DFT results

In experiments on RhSn2 (I4/mcm), the volume is 19.25 Å³/atom (diffraction). DFT (LDA) predicts that RhSn2 (I4/mcm, #140) (compare: structure) has a volume in LDA of 18.91 Å³ per atom and a formation energy in LDA of -0.438 eV per atom.

DFT (LDA) gives Ca2Sn5Sb (P4/mmm, #123) (compare: mixture) a volume in LDA of 25.00 Å³ per atom and a formation energy in LDA of -0.474 eV per atom.

Experimentally, LiPtAl2 (Fm-3m) has a volume of 13.44 Å³/atom (diffraction). DFT (LDA) gives LiPtAl2 (Fm-3m, #225) (compare: mixture) a volume in LDA of 13.40 Å³ per atom and a formation energy in LDA of -0.877 eV per atom.

Experimentally, MgCuSn (F-43m) has a volume of 20.09 Å³/atom (diffraction). DFT (LDA) predicts that MgCuSn (F-43m) (compare: mixture) has a volume in LDA of 18.71 Å³ per atom and a formation energy in LDA of -0.214 eV per atom.

DFT (LDA) predicts that Lu6(BO3)4(CO3)2(C2O4) (P2_1/c, #14) (compare: mixture) has a volume in LDA of 11.74 Å³ per atom and a formation energy in LDA of -2.876 eV per atom.

DFT (LDA) gives PaSi3 (Pm-3m, #221) (compare: mixture) a volume in LDA of 16.67 Å³ per atom and a formation energy in LDA of -0.479 eV per atom.

DFT (LDA) predicts that CaPd2As2 (I4/mmm) (compare: mixture) has a volume in LDA of 18.01 Å³ per atom and a formation energy in LDA of -0.788 eV per atom.

DFT (LDA) gives BaCu (P6_3/mmc, #194) (compare: elements) a volume in LDA of 31.69 Å³ per atom and a formation energy in LDA of -0.033 eV per atom.

DFT (LDA) gives MgAuIn (F-43m, #216) (compare: mixture) a volume in LDA of 21.37 Å³ per atom and a formation energy in LDA of -0.444 eV per atom.

In the lab, ZrGa2 (Cmmm) shows a volume of 17.69 Å³/atom (diffraction). DFT (LDA) predicts that ZrGa2 (Cmmm, #65) (compare: structure) has a volume in LDA of 16.82 Å³ per atom and a formation energy in LDA of -0.634 eV per atom.

Experiment gives CaAu2Ge2 (I4/mmm) a volume of 20.08 Å³/atom (diffraction). DFT (LDA) gives CaAu2Ge2 (I4/mmm, #139) (compare: mixture) a volume in LDA of 19.48 Å³ per atom and a formation energy in LDA of -0.499 eV per atom.

Experiment gives PdBi2 (I4/mmm) a volume of 24.46 Å³/atom (diffraction). DFT (LDA) predicts that PdBi2 (I4/mmm, #139) (compare: structure) has a volume in LDA of 23.50 Å³ per atom and a formation energy in LDA of -0.222 eV per atom.

In the lab, CaSi (Cmcm) shows a volume of 24.22 Å³/atom (diffraction) and a formation enthalpy of -99.21 kJ/mol, or -0.5141 eV/atom (powder, 298 K, Knudsen effusion mass spectrometry and microbalance). DFT (LDA) gives CrB-type CaSi (compare: elements) a volume in LDA of 22.25 Å³ per atom and a formation energy in LDA of -0.630 eV per atom.

DFT (LDA) gives Co2CrO6 (C2/m) (compare: mixture) a volume in LDA of 8.84 Å³ per atom, a formation energy in LDA of -1.606 eV per atom and a largest moment on an atom in LDA of 1.09 μB.

DFT (LDA) predicts that Nd3ZrSb5 (P6_3/mcm, #193) (compare: mixture) (remark: 4f levels left out) has a volume in LDA of 25.81 Å³ per atom and a formation energy in LDA of -1.031 eV per atom.

Measurements on Cu2Sb (P4/nmm) find a volume of 16.28 Å³/atom (diffraction) and a formation enthalpy of -12.6 kJ/mol (298 K). DFT (LDA) gives Cu2Sb (P4/nmm, #129) (compare: elements) a volume in LDA of 15.26 Å³ per atom and a formation energy in LDA of 0.016 eV per atom.

DFT (LDA) gives KBSe2 (Fddd, #70) (compare: mixture) a volume in LDA of 23.13 Å³ per atom and a formation energy in LDA of -0.585 eV per atom.

DFT (LDA) predicts that LuAl2Si2 (P-3m1, #164) (compare: mixture) has a volume in LDA of 18.40 Å³ per atom and a formation energy in LDA of -0.356 eV per atom.

DFT (LDA) gives Mg6PdAl2 (P-62m, #189) (compare: mixture) a volume in LDA of 18.66 Å³ per atom and a formation energy in LDA of -0.195 eV per atom.

DFT (LDA) gives Ti2AlB2 (P-6m2, #187) (compare: mixture) a volume in LDA of 11.55 Å³ per atom and a formation energy in LDA of -0.829 eV per atom.

DFT (LDA) predicts that Li2PtBi (F-43m, #216) (compare: mixture) has a volume in LDA of 16.40 Å³ per atom and a formation energy in LDA of -0.561 eV per atom.

DFT (LDA) gives LiPdH (P4/mmm, #123) (compare: mixture) a volume in LDA of 9.34 Å³ per atom and a formation energy in LDA of -0.498 eV per atom.

When Ta3Sb (Pm-3n) is measured, the volume is 18.24 Å³/atom (diffraction). DFT (LDA) gives Ta3Sb (Pm-3n, #223) (compare: elements) a volume in LDA of 17.58 Å³ per atom and a formation energy in LDA of -0.150 eV per atom.

DFT (LDA) gives TaVH3 (P4/nmm) (compare: mixture) a volume in LDA of 7.56 Å³ per atom and a formation energy in LDA of -0.355 eV per atom.

DFT (LDA) predicts that LiBePdBr5 (Pm, #6) (compare: mixture) has a volume in LDA of 23.41 Å³ per atom and a formation energy in LDA of -0.852 eV per atom.

DFT (LDA) gives LaZn2In2 (I4/mmm) (compare: elements) a volume in LDA of 21.09 Å³ per atom and a formation energy in LDA of -0.454 eV per atom.

DFT (LDA) gives CaMgPb2 (Fm-3m, #225) (compare: mixture) a volume in LDA of 25.85 Å³ per atom and a formation energy in LDA of -0.365 eV per atom.

DFT (LDA) predicts that Zr5Sb4 (P63/mcm) (compare: mixture) has a volume in LDA of 21.05 Å³ per atom and a formation energy in LDA of -0.782 eV per atom.

DFT (LDA) predicts that CaAl2S4 (I-4, #82) (compare: structure) has a volume in LDA of 21.04 Å³ per atom and a formation energy in LDA of -1.430 eV per atom.

DFT (LDA) gives Cs2SnGeBr6 (P21/m) (compare: mixture) a volume in LDA of 33.67 Å³ per atom and a formation energy in LDA of -1.147 eV per atom.

DFT (LDA) predicts that Na3TaTe4 (I-43m) (compare: mixture) has a volume in LDA of 29.27 Å³ per atom and a formation energy in LDA of -0.555 eV per atom.

DFT (LDA) predicts that ErInTe2 (R-3m) (compare: elements) (remark: 4f levels left out) has a volume in LDA of 30.34 Å³ per atom and a formation energy in LDA of -0.923 eV per atom.